When AgCuSiTe₃ (Cc, No. 9) (temperature: 300) is calculated with DFT-r2SCAN, the lattice thermal conductivity along [001] at 300 K obtained by solving the BTE with r2SCAN force constants is 1.70 W m-1 K-1. We ran DFT-r2SCAN on PdPtS₂ (P4₂/m, No. 84) (temperature: 300) and found that its lattice thermal conductivity along [001] at 300 K obtained by solving the BTE with r2SCAN force constants is 23.12 W m-1 K-1. In the lab, Mg3Sb2 (P-3m1) shows a thermal conductivity of 1.4 W/(m K) (300 K, lattice part, undoped p-type, approximate). We ran DFT-r2SCAN on magnesium antimonide (I4̄2d, No. 122) (temperature: 300) and found that its lattice thermal conductivity along [001] at 300 K obtained by solving the BTE with r2SCAN force constants is 3.80 W m-1 K-1. We ran DFT-r2SCAN on chalcopyrite MgSiAs2 (I-42d) (temperature: 300) and found that its lattice thermal conductivity along [001] at 300 K obtained by solving the BTE with r2SCAN force constants is 21.49 W m-1 K-1. When AlP (cubic, F-43m) is measured, the thermal conductivity is 92 W/(m K). When 2H-aluminum phosphide (temperature: 300, grain: 20) is calculated with r2SCAN+rVV10, the lattice thermal conductivity along [001] at 300 K obtained by solving the BTE with r2SCAN force constants is 89.97 W m-1 K-1. When SrAl₂Ge₂As₂ (R3̄m, No. 166) (temperature: 300) is calculated with r2SCAN+rVV10, the lattice thermal conductivity along [001] at 300 K obtained by solving the BTE with r2SCAN force constants is 10.55 W m-1 K-1. In the lab, Y2Si2O7 (C2/m) shows a thermal conductivity of 5.4 W/(m K) (295 K). When β-Y2Si2O7 (C2/m) (temperature: 300) is calculated with DFT-r2SCAN, the lattice thermal conductivity along [001] at 300 K obtained by solving the BTE with r2SCAN force constants is 8.18 W m-1 K-1. We ran r2SCAN+rVV10 on PbSnSe2 (P21/c) (temperature: 300) and found that its lattice thermal conductivity along [001] at 300 K obtained by solving the BTE with r2SCAN force constants is 1.31 W m-1 K-1. In the lab, Sc2O3 (Ia-3) shows a thermal conductivity of 18 W/(m K) (single crystal, undoped). When scandium oxide (R3̄c, No. 167) (temperature: 300) is calculated with DFT-r2SCAN, the lattice thermal conductivity along [001] at 300 K obtained by solving the BTE with r2SCAN force constants is 15.71 W m-1 K-1. We ran DFT-r2SCAN on In2ThO4 (P4/mmm) (temperature: 300) and found that its lattice thermal conductivity along [001] at 300 K obtained by solving the BTE with r2SCAN force constants is 9.75 W m-1 K-1. We ran r2SCAN+rVV10 on NaMg₂AlS₄ (Pmn2₁, No. 31) (temperature: 300, grain: 20) and found that its lattice thermal conductivity along [001] at 300 K obtained by solving the BTE with r2SCAN force constants is 5.68 W m-1 K-1. Experimentally, BiVO4 (C2/c) has a thermal conductivity of 1.74 W/(m K) (polycrystal, 96% dense, 295 K, laser flash diffusivity with DSC heat capacity). We ran DFT-r2SCAN on tetragonal scheelite BiVO4 (I41/a) (temperature: 300) and found that its lattice thermal conductivity along [001] at 300 K obtained by solving the BTE with r2SCAN force constants is 1.31 W m-1 K-1.